{"formula": "ordered Ba0.5Sr0.5Zr0.5Ti0.5O3", "sg": "Pmm2, #25", "xc": "r2SCAN", "remark": "doubtful", "smallest first-neighbour distance of oxygen [Å]": 1.811}
{"formula": "Sn2AuCo5", "sg": "Amm2, #38", "xc": "WC", "remark": "doubtful: it includes the strain energy of another functional's geometry", "E_form [eV atom⁻¹]": 0.12}
{"formula": "Se", "sg": "P3121", "case": "-2.25% biaxial strain in the (0001) plane", "measured": "unstrained Se (P3221): volume 27.10 Å³/atom (diffraction)", "xc": "revPBE+D3(BJ)", "V/N [Å³ per atom]": 23.3}
{"formula": "NiCoO3", "sg": "R-3, #148", "case": "-4.5% biaxial strain in the (0001) plane", "xc": "PBE", "DOS within ~0.2 eV of EF [states/eV per atom]": 0.404, "spin polarization P close to the Fermi level [%]": 95.00, "highest spin moment of any atom [μ_B]": 0.803}
{"formula": "spinel Cr2ZnO4", "case": "spins alternating (001) planes", "measured": "Cr2ZnO4 (Fd-3m): volume 10.32 Å³/atom (298 K, diffraction)", "xc": "PBEsol", "V/N [Å³ per atom]": 10.1}
{"formula": "4H-ZnS", "case": "started as P63mc (form 2)", "measured": "volume 19.81 Å³/atom (4-layer polytype, diffraction)", "xc": "Stillinger-Weber (force field)", "V/N [Å³ per atom]": 19.7}
{"formula": "Sn3Sr2BaO9", "sg": "P4/mmm, #123", "case": "-1.5% biaxial strain in the (001) plane", "xc": "rigid-ion Morse (force field)", "strain energy per atom [meV/atom]": 6.319, "direction-averaged in-plane stress σip (positive for tension) [GPa]": -5.101}
{"formula": "TaPb2RuO6", "sg": "Fm-3m, #225", "case": "-2% biaxial strain in the (111) plane", "xc": "PBE", "net spin moment [Bohr magnetons per atom]": 0.10}
{"formula": "ReSnSe4", "sg": "P-6m2, #187", "xc": "rev-vdW-DF2", "E_form [eV atom⁻¹]": -0.04}
{"formula": "ordered AlP0.5As0.5", "sg": "P3m1, #156", "case": "+1% biaxial strain in the (0001) plane", "xc": "HSE06@PBE", "calculated band gap Eg [eV]": 2.38}
{"formula": "Sn3GeSi2N8", "sg": "Pm", "xc": "PBEsol", "length of lattice vector a [Å]": 7.983, "length of lattice vector b [Å]": 3.192, "cell parameter along the c axis [Å]": 8.047, "crystallographic density Dx [g/cc]": 5.368, "mean nearest-neighbour distance [Å]": 1.862, "angle β between the conventional lattice vectors a and c [°]": 115.8}
{"formula": "ordered Sn0.25Si0.25Ge0.5", "sg": "R3m, #160", "case": "-2.4% uniaxial strain along [0001]", "xc": "PBEsol", "V/N [Å³ per atom]": 24.4}
{"formula": "VCrP2", "sg": "Imm2, #44", "xc": "MACE-MPA-0 (machine-learned potential)", "remark": "without LO-TO splitting", "maximum zone-center phonon frequency (no LO-TO splitting) [cm⁻¹]": 352}
{"formula": "ordered Mg0.25Zn0.75O", "sg": "P3m1, #156", "case": "-1% biaxial strain in the (0001) plane", "xc": "PET-OMAD-S (machine-learned potential)", "V/N [Å³ per atom]": 11.7}
{"formula": "Sn4PbSe5", "sg": "I4/mmm, #139", "xc": "PET-MAD-S 1.6 (machine-learned potential)", "E_form [eV atom⁻¹]": -0.47}
{"formula": "SnO2", "case": "free-standing 2D crystal", "xc": "PBE", "hole effective mass (harmonic mean over directions) [m0]": 3.663}